| Formula | Space group | Case | Theory | Result | measured |
|---|---|---|---|---|---|
| O2 Si1 | I41/amd, no. 141 | started as anatase | RS-DDH | computed minimum direct energy gap 10.74 eV | O2 Si1 (P42/mnm): optical gap = 8.75 eV (single crystal, 290 K, optical absorption threshold) |
| rhombohedral LaAlO3 | - | - | rMGGAC | computed minimum direct energy gap 4.667 eV | band gap = 5.6 eV (single crystal, optical measurement) |
| Mg1 S1 Se1 Sn1 | - | 2D form, +1.5% biaxial strain in its plane | r2SCAN meta-GGA | computed minimum direct energy gap 1.946 eV | - |
| Cd1 Ge2 O5 | P-1, no. 2 | - | revPBE0 | computed minimum direct energy gap 4.490 eV | - |
| C4H5N3O2 | P1 | at 6 GPa | sX-LDA | computed minimum direct energy gap 2.502 eV | - |
| Hf1 S6 Sn1 Zr1 | P3m1, no. 156 | - | HSE06 hybrid DFT | computed minimum direct energy gap 2.475 eV | - |
| Rb2TiClBr5 | I4mm | - | HSE06 hybrid DFT | computed minimum direct energy gap 2.755 eV; median optical transition energy 8.602 eV | - |
| ilmenite-type ZnSnO3 | R-3, no. 148 | -3% uniaxial strain along [0001] | TASK | computed minimum direct energy gap 3.244 eV | unstrained ZnSnO3 (R-3): optical gap = 3.7 eV (at an unstated temperature, by optical absorption) |